Sn2Ge2SSe7 (space group Cm, No. 8), +3% [001] uniaxial strain | PBE+D3(BJ) | energy relative to the unstrained cell: 6.210 meV/atom | uniaxial stress, positive in tension: 2.760 GPa
Sn2GeSi (space group Pmm2, No. 25), ε_biax = +1.5% in the (100) plane, all other strains zero | DFT (r2SCAN) | mean distance to the nearest neighbour: 2.583 Å | shortest distance from Ge to its first shell of neighbours: 2.508 Å | longest distance from Ge to its first shell of neighbours: 2.677 Å
In3GaPAs3 (space group R3m, No. 160), -1.5% [11-20] uniaxial strain | PET-OMAD-S+D3(BJ) (machine-learned potential) | volume: 25.2 Å³/atom
TaTiCo6 (space group P4/mmm, No. 123) | DFT-LDA | computed band gap: 0.00 eV
21R-SiC (space group R3m) | GFN1-xTB (tight binding) | volume: 11.3 Å³/atom; vs experimental value: SiC (P3m1): volume = 10.34 Å³/atom (diffraction)
Zr2Nb3N5 (space group R-3m, No. 166) | DFT (r2SCAN) | lattice constant a: 3.177 Å | lattice constant c: 38.57 Å | density: 7.852 g/cm³ | mean distance to the nearest neighbour: 2.230 Å | shortest distance from N to its first shell of neighbours: 2.207 Å | longest distance from N to its first shell of neighbours: 2.276 Å
Zn5S3Se2 (space group R3m), -1.5% biaxial strain in the (10-10) plane | MACE-MPA-0 (machine-learned potential) | volume: 21.3 Å³/atom
HfSi5N8 (space group Pm, No. 6) | vdW-DF-C09 (remark: doubtful) | mean electron mass: 0.95 m_e
CeB6 (space group Pm-3m) | PET-OMat-S (machine-learned potential) (remark: without LO-TO splitting) | top optical phonon: 1293 cm-1; vs experimental value: highest zone-centre phonon = 1271 cm⁻¹ (single crystal, 300 K, Raman scattering)
WVSe3Te, two-dimensional structure | DFT (PBE) | net moment: 0.13 μB/atom
WAlB3 (space group Cm, No. 8) | DFT (PBE) | density of states within about 0.2 eV of the Fermi level: 0.094 states/eV per atom
Zr3Co3GeSi2 (space group P-62m, No. 189) | SevenNet-0 (machine-learned potential) | elastic constant C44: 74.84 GPa | Poisson's ratio (Hill average): 0.344 | longitudinal speed of sound in a polycrystal: 5.689 km/s | transverse speed of sound in a polycrystal: 2.771 km/s | elastic Debye temperature: 374.2 K